Within SCAN+rVV10, Ni2Ga2Si (P-3m1, trigonal) is found to have a density of states within about 0.2 eV of the Fermi energy of 0.224 states/eV per atom.
Within PBE0, tetragonal SrC2 (+0.5% (100) biaxial strain) is found to have a calculated lowest direct band-gap energy E_dir of 4.510 eV.
TlMgGaCl6 (P312, trigonal) (constrained to the TlMgInCl6 lattice) was studied in DFT-PBEsol (remark: without LO-TO splitting), where its highest phonon wavenumber at q = 0 (without LO–TO splitting) equals 282 1/cm.
ordered MgP0.5Sb1.5 (Cmc2_1, orthorhombic) was studied in DFT-r2SCAN, where its electron band mass equals 0.43 m₀.
ordered Ra2SrSe2.5S0.5 (C2/m, monoclinic) was studied in DFT-r2SCAN, where its heat of formation equals -2.27 eV atom⁻¹.
Within DFT-r2SCAN, Ti4NbCo5 (P4/mmm) (at 1.5 GPa) is found to have a mean atomic volume of 13.5 Å³ per atom.
RuIr2 (Cmcm) was studied in DFT-r2SCAN, where its mean atomic volume equals 14.0 Å³ per atom.
Within r²SCAN+rVV10, HfZr2S3Se3 (P3m1, trigonal) (remark: without LO-TO splitting) is found to have a highest phonon wavenumber at q = 0 (without LO–TO splitting) of 329 1/cm.
Measurements on unstrained ZrGeO4 (I41/a) find a highest zone-centre phonon of 802 cm⁻¹ (powder, Raman spectroscopy). scheelite ZrGeO4 ((001) biaxial strain, ε_∥ = +1.5%, ε_⊥ = 0) was studied in DFT-HSE06 (remark: without LO-TO splitting), where its highest phonon wavenumber at q = 0 (without LO–TO splitting) equals 776 1/cm.
ordered Cd0.25Hg0.75Se (Cm, monoclinic) was studied in SevenNet-0+D3(BJ) (machine-learned potential), where its highest phonon frequency at q = 0 for the cell used in the calculation equals 173.6 1/cm and its E_mix (ref. CdSe and HgSe, both P63mc) equals 5.171 meV/atom.
Ba2Ca2BiTe2Br (I4/mmm) was studied in evGW0@PBEsol, where its calculated bandgap equals 1.41 eV.
Within PBE0-1/3+SOC, Cd3Se2Te (C2, monoclinic) (constrained to the Hg3Se2Te lattice) is found to have a calculated bandgap of 1.60 eV.
PbSe2 (I4/mcm, tetragonal) (+1.5% (001) biaxial strain) was studied in GFN1-xTB (tight binding), where its energy difference ΔE with respect to the unstrained lattice equals 4.584 meV/atom and its mean in-plane normal stress in the tension-positive convention equals 2.119 GPa.
Within DFT (LDA), YAlN2 (P3m1, trigonal) is found to have a calculated bandgap of 1.76 eV.
Within r²SCAN+rVV10, ordered HfS0.4Se1.2Te0.4 (P3m1, trigonal) is found to have a B_0 of 33 GPa.
Within DFT-PBEsol, ZrTaAlC (P6_3mc, hexagonal) is found to have a heat of formation of -0.67 eV atom⁻¹.
Within DFT (LDA), Co3TlAl2 (P4/mmm, tetragonal) (remark: without LO-TO splitting) is found to have a highest phonon wavenumber at q = 0 (without LO–TO splitting) of 402 1/cm.
Within HSE06+D3, ordered BBr0.5I2.5 (Pm, monoclinic) (pressure: 6 GPa) is found to have a calculated bandgap of 2.74 eV.
CsLiZrF6 (P312, trigonal) was studied in SCAN+rVV10, where its mean atomic volume equals 18.0 Å³ per atom.
Pb3SnO6 (R-3, rhombohedral) was studied in DFT-PBEsol (remark: without LO-TO splitting), where its highest phonon wavenumber at q = 0 (without LO–TO splitting) equals 636 1/cm.
AlBP2 (R3m) (at 6 GPa) was studied in TASK, where its calculated bandgap equals 0.96 eV.
Within r²SCAN+SOC, NbWSi2C4 (P3m1) is found to have a heat of formation of 0.05 eV atom⁻¹.
ordered In0.125Ga0.375Al0.5As (R3m, rhombohedral) was studied in MACE-MPA-0 (machine-learned potential), where its Hill shear modulus equals 31.11 GPa, its E_VRH equals 81.31 GPa, its C11 equals 122.0 GPa, its C12 equals 49.79 GPa, its C13 equals 39.29 GPa and its C33 equals 130.6 GPa.
Experiment gives MgS (B1, Fm-3m) a refractive index of 2.271 (at 589 nm). Within HSE06+BSE, zinc-blende MgS is found to have a RI at 589 nm (incl. excitons) of 2.208.